First-principles data

With PBE0, we obtain for trilead tetraoxide (Pb₃O₄) (Pbam) a theoretical widest gap near the Fermi level of 2.707 eV and a theoretical gap between filled and empty levels of 2.707 eV. Experiment gives Pb3O4 (red lead, P42/mbc) a band gap of 2.25 eV.
Calculations on LiMnCl₃ (R3̄) with HSE06 (remark: doubtful: it includes the strain energy of another functional's geometry) yield a formation energy of -1.73 eV/atom.
Calculations on Zr₂Ta₃NbN₂ (P4mm) with PET-OMat-S (machine-learned potential) yield an energy of mixing from ZrNb2N and ZrTa2N in the P4/nmm structure of -1.330 meV/atom.
Calculations on phosphorus replacing selenium in Cu₃AsSe₄ (P4̄3m) (25% P doping) with PBEsol yield a density of states within about 0.4 eV of the Fermi level of 0.463 states/eV per atom.
Calculations on Ti₂NbGe₆ (C222) with HSEsol yield a theoretical band gap of 0.00 eV.
Calculations on an atomically thin sheet of TaSnS₄ (P2₁/m) (number of layers: 2) with rev-vdW-DF2 yield a density of states within about 0.2 eV of the Fermi level of 0.233 states/eV per atom.
With HSE06, we obtain for a (100)-oriented surface of Ga₅P₂Sb₃ (Imm2) (film 4.1 angstroms in thickness) a theoretical band gap of 1.97 eV. In experiments on GaP0.40Sb0.60 (alloy, zinc blende, F-43m), the band gap is 1.04 eV (film, 300 K, spectroscopic ellipsometry).
Calculations on a (112̄0)-oriented surface of LaZnPS (R3̄m) (film 4.3 angstroms in thickness) with PBEsol yield an ionization potential of 4.68 eV.
Calculations on chromium replacing manganese in orthorhombic MnAl₆ (substituted fraction x = 1/4) with r2SCAN yield a lattice constant a of 7.503 Å, a lattice constant b of 6.415 Å, a lattice constant c of 8.771 Å, a mean distance from the doped site to its 10 nearest neighbours of 2.547 Å and a change in volume per atom of 0.892 %.
With PET-OMat-S (machine-learned potential), we obtain for ZrNiGe (Pnma) a formation energy of -0.79 eV/atom.
With r2SCAN+D3(BJ), we obtain for In₃Ga₃S₂Te₄ (Cm) a lattice constant a of 18.83 Å, a lattice constant b of 4.008 Å and a lattice constant c of 10.32 Å.
With PBEsol, we obtain for antimony replacing arsenic in InGa₂AlAs₄ (I4̄2m) (substituted fraction x = 1/16) a theoretical widest gap near the Fermi level of 0.350 eV and a theoretical gap between filled and empty levels of 0.350 eV.
Calculations on a (100)-cut slab of Rb₃NiO₂ (roughly 9 Å in thickness, outermost Rb sites occupied by Cs) with PBEsol+DMFT yield a theoretical band gap of 0.00 eV.
Calculations on Cu substituting for Cr (site 1 of 2) in Cr3C2 (Cmcm) (1 in 18) with PBEsol yield a density of states within about 0.4 eV of the Fermi level of 0.734 states/eV per atom.
Calculations on lead replacing manganese in Heusler Co₂MnGa (substituted fraction x = 1/8) with PBEsol yield a density of states within about 0.4 eV of the Fermi level of 0.683 states/eV per atom, a spin polarisation near the Fermi level of 50.39 %, a net spin moment of the cell of 29.57 μB and a largest spin moment on one atom of 2.789 μB.
With PBEsol, we obtain for Ca2AlNbO6 (P21/c) a volume of 11.0 Å³/atom.
Calculations on a (110)-oriented surface of Au₅Ag₂ (C2/c) (film 9.3 angstroms in thickness) with HSE06 (remark: doubtful: it includes the strain energy of another functional's geometry) yield a surface energy of 0.93 J/m2.
Calculations on the (10-10) surface of Zr3FeAl3Si2 (P-62m) (22.8 Å film) with r2SCAN yield a mean distance to the nearest neighbour of 2.552 Å, a distance between the film's outermost nuclei of 21.36 Å and a shortest distance between two atoms of 2.474 Å.
With r2SCAN, we obtain for a neutral sulfur monovacancy (site 2 of 3) in Mo₃S₃Se₂Te (P3m1) (36-site supercell) (remark: doubtful) a net spin moment of the cell of 0.262 μB and a largest spin moment on one atom of 0.086 μB.
Calculations on Sn₃S₄Se₂ (C2/m) with LDA (remark: doubtful) yield an electron effective mass of 0.38 m_e.
With r2SCAN, we obtain for In₅As₂Sb₃ (Cm) a formation energy of -0.29 eV/atom.
Calculations on a neutral tellurium monovacancy (next to 2 Ca, 3 Sn and 1 Sr) in SrCaSn₂Te₄ (P2/m) (32-atom cell, chemical potentials of the pure elements) with PBEsol yield a formation energy of 2.76 eV.
With BEEF-vdW, we obtain for a (0001)-oriented surface of Ir₇Rh₂ (P3̄1m) (film 13.2 angstroms in thickness) a work function of 5.71 eV.
With HSE06, we obtain for gold replacing platinum in MgCu2-type YbPt₂ (substituted fraction x = 1/16) (remark: doubtful) a density of states within about 0.4 eV of the Fermi level of 0.542 states/eV per atom.